Calculated properties

Q: What does PBE give for RuCuAl₄ (space group I422) (-0.5% strain applied along the [110] axis)?
A: The lattice parameter along the a axis is 5.990 angstrom, the c lattice constant is 5.177 angstrom, the ρ is 4.872 g cm⁻³, the average nearest-neighbor distance is 2.566 angstrom, the minimum distance from Cu to its nearest neighbors is 2.563 angstrom and the longest Cu bond length in the first coordination shell is 2.589 angstrom.

Q: What does PET-OMat-S (machine-learned potential) give for PdPt₂Ni (space group Pmmm) (-3.6% strain along the [010] axis, no transverse cell relaxation)?
A: The total energy per atom referenced to zero strain is 15.20 meV per atom and the uniaxial stress (tension positive) is -9.709 GPa.

Q: What does Stillinger-Weber (force field) give for Cd₃HgZn₂S₆ (space group Cm)?
A: The VRH shear modulus G is 32.86 GPa, the aggregate Young's modulus Y (VRH) is 84.93 GPa, the ν_VRH is 0.292, the longitudinal sound velocity v_l (polycrystalline) is 4.660 km s⁻¹, the aggregate shear-wave velocity V_S is 2.524 km s⁻¹ and the θ_D^el is 294.4 K.

Task: estimate the PBEsol result for MoSi₄C₅ (space group P3m1) (+1.6% strain applied along the [112̄0] axis).
Answer: lattice parameter along the a axis 3.095 angstrom, c lattice constant 13.07 angstrom, ρ 4.069 g cm⁻³, average nearest-neighbor distance 1.901 angstrom, minimum distance from C to its nearest neighbors 1.886 angstrom and longest C bond length in the first coordination shell 2.089 angstrom

Q: What does PBEsol give for ordered MnSe₀.₅Te₀.₅ (space group P6̄m2) (remark: doubtful)?
A: The ΔH_f is -0.16 eV atom⁻¹.

Q: What does WC give for ordered Ta₀.₅Nb₀.₅P (space group Imm2) (+1.5% strain applied along the [010] axis)?
A: The total energy per atom referenced to zero strain is 2.950 meV per atom and the uniaxial stress (tension positive) is 3.812 GPa.

Task: estimate the PBE result for RuPt₂Te₆ (space group C2/m).
Answer: N(E) within ~0.2 eV of E_F 0.453 states/eV per atom

Q: What does PBEsol give for Ti₃Co₃Ge₂Si (space group P6̄2m) (-0.5% (0001) biaxial strain) (remark: doubtful: the average over energy may be far from the value at the Fermi level itself, and can even change the other way)?
A: The N(E) within ~0.2 eV of E_F is 0.816 states/eV per atom.

Q: What does GFN1-xTB (tight binding) give for SnPbGe2Si16 (space group Pm) (+4.5% biaxial strain in the (001) plane, other dimensions held)?
A: The total energy per atom referenced to zero strain is 39.53 meV per atom and the ⟨σ_∥⟩ (tension positive) is 5.152 GPa.

Q: What does SevenNet-l3i5 (machine-learned potential) give for Hf₂Nb₂VC₅ (space group R3m)?
A: The ΔH_f is -0.69 eV atom⁻¹.

Task: estimate the SevenNet-0 (machine-learned potential) result for ordered Ba₀.₅Sr₀.₅ZrO₃ (space group P4/mmm).
Answer: E − E(I4̄2m) 12.77 meV per atom

Q: What does PBE give for L12 ZrIr₃?
A: The N(E) within ~0.2 eV of E_F is 0.713 states/eV per atom, the Fermi-surface average of v_F is 4.996 10⁵ m/s, the direction-averaged Drude plasma frequency is 6.062 eV and the orientation-averaged ρλ product is 8.150 10⁻¹⁶ Ω m².

Q: What does PBEsol give for MnZrO₃ (space group R3̄) (-0.8% strain applied along the [11̄00] axis)?
A: The net spin moment is 0.00 μ_B/atom.

Task: estimate the GW (G0W0 from PBE) result for tetragonal tungsten(VI) oxide (space group P4/nmm) (-1% (001) biaxial strain).
Answer: calculated direct band gap 1.192 eV
In experiments on unstrained WO3 (P21/c), the smallest direct gap is 3.5 eV (direct optical gap, photoelectrochemical).

Task: estimate the r2SCAN+rVV10 result for VSnPtSe6 (space group P3m1).
Answer: N(E) within ~0.2 eV of E_F 0.336 states/eV per atom, DOS spin polarization near E_F 72.77 % and highest spin magnetic moment among all atomic sites 1.673 μB

Task: estimate the PBE+U result for KFe₁₁O₁₇ (space group R3m).
Answer: cell volume per atom 13.0 Å³ per atom

Task: estimate the PBEsol result for CdZn7S6Te2 (space group P3m1).
Answer: cell volume per atom 22.0 Å³ per atom

Task: estimate the r²SCAN result for KCO2 (space group C2/m) (remark: doubtful).
Answer: hole effective mass (harmonic mean over directions) 4.288 m0

Task: estimate the PET-OMat-S+D3(BJ) (machine-learned potential) result for Li₂TiWO₆ (space group R3).
Answer: elastic constant C44 76.22 GPa, ν_VRH 0.242, longitudinal sound velocity v_l (polycrystalline) 6.449 km s⁻¹, aggregate shear-wave velocity V_S 3.761 km s⁻¹ and θ_D^el 575.3 K

Q: What does PBEsol give for ordered Sc₀.₇₅In₀.₂₅N (space group C2/m) (6 GPa)?
A: The cell volume per atom is 11.3 Å³ per atom.

Task: estimate the PBE result for Al₇P₃As₄ (space group C2) (+2% (001) biaxial strain).
Answer: calculated direct band gap 1.646 eV

Q: What does PBE give for hcp hafnium (-1% strain applied along the [112̄0] axis)?
A: The N(E) within ~0.2 eV of E_F is 0.799 states/eV per atom, the Fermi-surface average of v_F is 3.935 10⁵ m/s, the total energy per atom referenced to zero strain is 1.093 meV per atom and the uniaxial stress (tension positive) is -1.483 GPa.

Task: estimate the MACE-MPA-0 (machine-learned potential) result for TaW₂N₃ (space group P6̄2c) (-1.2% (0001) biaxial strain).
Answer: cell volume per atom 10.0 Å³ per atom

Task: estimate the PBEsol0 result for cubic perovskite lead metastannate.
Answer: calculated direct band gap 4.447 eV
When PbSnO3 (Fd-3m) is measured, the band gap is 2.8 eV (powder, UV-vis diffuse reflectance).

Q: What does r²SCAN give for AlB₂As₃ (space group Cmc2₁) (16 GPa)?
A: The lattice parameter along the a axis is 3.388 angstrom, the unit-cell parameter b is 18.54 angstrom, the c lattice constant is 5.586 angstrom, the ρ is 5.175 g cm⁻³, the average nearest-neighbor distance is 2.061 angstrom and the average first-shell bond length around the As site is 2.039 angstrom.

Task: estimate the PBE result for ordered Zr₀.₅Hf₀.₅O₂ (space group P4̄m2) (remark: doubtful).
Answer: static k value 137.8
In experiments on Zr0.5Hf0.5O2 (ferroelectric orthorhombic, Pca21), the static permittivity is 40 (film, 10 nm, C-V measurement).

Q: What does r²SCAN give for BaTiGe (space group P4/nmm) (-0.8% (001) biaxial strain)?
A: The cell volume per atom is 32.3 Å³ per atom.

Q: What does PET-OMAD-S (machine-learned potential) give for cobalt antimony sulfide (CoSbS) (space group P2₁3) (-1.5% strain along the [001] axis, no transverse cell relaxation)?
A: The total energy per atom referenced to zero strain is 3.070 meV per atom and the uniaxial stress (tension positive) is -4.175 GPa.

Q: What does PBE give for AgCu₃Ru₂S₆ (space group C2/m)?
A: The cell volume per atom is 19.8 Å³ per atom.

Task: estimate the LDA result for Ge₅Sn (space group P3m1).
Answer: N(E) within ~0.2 eV of E_F 0.048 states/eV per atom

Task: estimate the optB88-vdW result for tungsten trisulphide (WS₃) (space group P4/nmm) (remark: doubtful: it includes the strain energy of another functional's geometry).
Answer: E − E(P6/mmm) -22.93 meV per atom

Task: estimate the WC result for IrRhCo₂ (space group Cm).
Answer: N(E) within ~0.2 eV of E_F 1.436 states/eV per atom, Fermi-surface average of v_F 3.081 10⁵ m/s, DOS spin polarization near E_F -4.13 % and highest spin magnetic moment among all atomic sites 1.171 μB